GLLB-SC predicts that In3AlP4 (P-43m) has a calculated ΔE_g (smallest vertical gap minus band gap, GLLB-SC) of 0.00 eV.
derived from the RPA on formation and cohesion (on r2SCAN's orbitals) predicts that La2MgTiO6 (P21/c) has a RPA formation energy per O atom of -5.86 eV.
DFT (r2SCAN) gives SrYScTe₄ (P2/m) a calculated electronic band gap of 0.69 eV.
r2SCAN+rVV10 predicts that Hg₂Cd₂ZnTe₅ (C2) has a formation energy from the elements of -0.37 eV atom⁻¹.
DFT (r2SCAN) predicts that Co3N (P6322) has a shear modulus of elasticity of 96 GPa and a modulus of elasticity in tension of 248 GPa.
r2SCAN with spin-orbit coupling in second variation predicts that Fe₂MnAl (I4/mmm) has an orbital magnetic moment of the most magnetic atom (r2SCAN) of 0.014 μB.
DFT (r2SCAN) predicts that L12 FePt₃ (Pm-3m) has a calculated density of 18.17 g/cm³, an energy relative to competing phases of -32 meV atom⁻¹, an E_coh of 5.73 eV atom⁻¹ and a Fermi-level density of states of 0.73 per eV per atom. Measurements on FePt3 (Pm-3m) find a density of 18.42 g/cm³ (isoferroplatinum, calculated from X-ray cell).
DFT (r2SCAN) predicts that LuAuIn (P-62m) has a formation energy from the elements of -0.80 eV atom⁻¹.
DFT (r2SCAN) predicts that BaTe₄O₉ (C2/c) has a cell volume per atom of 17.1 Å³/atom. When BaTe4O9 (C2/c) is measured, the volume is 16.88 Å³/atom (293 K, diffraction).
DFT (r2SCAN) gives Ba2NiUO6 (Fm-3m) (remark: the magnetic order is undecided) a net magnetization of 0.00 μB per atom.
DFT (r2SCAN) predicts that 1T-zirconium disulphide has a cell volume per atom of 24.0 Å³/atom.
DFT (r2SCAN) gives CaAu(0 1 0) (Cmcm) a work function φ of 2.62 eV.
G0W0 with spin-orbit coupling gives Te17Se12 (P1) a calculated electronic band gap of 0.95 eV.
DFT (r2SCAN) gives PtTe5 (P2/m) a shear modulus of elasticity of 23 GPa and a modulus of elasticity in tension of 56 GPa.
DFT (r2SCAN) predicts that HfMoN₂(0 0 1) (P4/mmm) (remark: perhaps lowered by a distortion) has an E_surf of 1.53 J/m^2.
DFT (r2SCAN) gives CaBePH (P3m1) a cell volume per atom of 13.5 Å³/atom.
PBEsol+DMFT at 600 K with a fixed double counting, paramagnetic gives Fe6AlGe (P4/mmm) a gap in the paramagnetic DMFT spectral function of 0.0 eV, a m*/m_DFT from DMFT of 4.29, a γ_DMFT per f.u. of 251.4 mJ/(mol K²), a maximum root-mean-square z component of the instantaneous local moment in DMFT of 2.27 μB and a max. long-lived local moment m_z (DMFT, PM phase) of 1.68 μB.
PBEsol+DMFT at 600 K predicts that MgV₂O₅ (Cmcm) has a proportion of states on the magnetic ions at that gap's poorer edge of 82 %.
DFT (r2SCAN) predicts that Ba₂Sc₂O₅ (Ima2) has a calculated density of 5.03 g/cm³, an energy relative to competing phases of 33 meV atom⁻¹ and an E_coh of 6.33 eV atom⁻¹.
PBEsol+DMFT at 600 K with a fixed double counting, paramagnetic gives Sc₃PtGe₃ (C2/m) a gap in the paramagnetic DMFT spectral function of 0.0 eV, a m*/m_DFT from DMFT of 1.00, a γ_DMFT per f.u. of 7.8 mJ/(mol K²), a maximum root-mean-square z component of the instantaneous local moment in DMFT of 0.91 μB and a max. long-lived local moment m_z (DMFT, PM phase) of 0.00 μB.
the relaxation of a second structure type (r2SCAN+rVV10) gives actinium phosphide (AcP) (P6₃/mmc) a calculated Kohn–Sham gap of the NaCl-type polymorph relative to the original structure of -0.36 eV and a change in volume ΔV/V_0 upon conversion to the B1 (rock salt) phase of -16.7 %.
PBEsol+DMFT at 600 K with J = 0 eV, paramagnetic gives Ti₄GeN₃ (P6₃/mmc) (j: 0.0, double counting: following, bands: pbesol, kelvin: 600) a gap in the paramagnetic DMFT spectral function of 0.0 eV, a m*/m_DFT from DMFT of 1.16, a γ_DMFT per f.u. of 10.9 mJ/(mol K²), a max. long-lived local moment m_z (DMFT, PM phase) of 0.07 μB and a maximum root-mean-square z component of the instantaneous local moment in DMFT of 1.443 μB.
hybrid DFT (HSE06) gives In5P3S3 (Pmm2) a calculated minimum direct band gap of 1.73 eV and a calculated band-gap energy (incl. SOC) of 1.73 eV.
PBEsol+DMFT at 600 K with a fixed double counting predicts that Ca₃Pd₄P₄ (Immm) (double counting: fixed, bands: pbesol, kelvin: 600) has a magnetic-ion contribution to the states at the poorer edge of the DMFT gap (0 if there is no gap or a wide band sets it) of 0.00 %.
DFT (r2SCAN) predicts that Ag₂BeSiSe₄ (I-4) has a formation energy from the elements of -0.48 eV atom⁻¹.
DFT (r2SCAN) predicts that rhombohedral Cr2Se3 (R-3) has a net magnetization of 1.20 μB per atom.
DFT (r2SCAN) gives olivine-type CaYGaO₄ a formation energy from the elements of -3.10 eV atom⁻¹.
r2SCAN+rVV10 predicts that CaMgPd (Pnma) has a shear modulus of elasticity of 22.9 GPa and a modulus of elasticity in tension of 61 GPa.
DFT (r2SCAN) gives AgAlSnTe₄ (I-4) a formation energy from the elements of -0.33 eV atom⁻¹.
DFT (r2SCAN) gives Ca₂Ga₂O₅ (Ima2) a shear modulus of elasticity of 69 GPa and a modulus of elasticity in tension of 178 GPa.
DFT-PBEsol predicts that Zr₂S(1 0 0) (Pnnm) has an E_surf of 1.41 J/m^2.
DFT (r2SCAN) gives La₄Au₂O (I4/mmm) a cell volume per atom of 27.1 Å³/atom.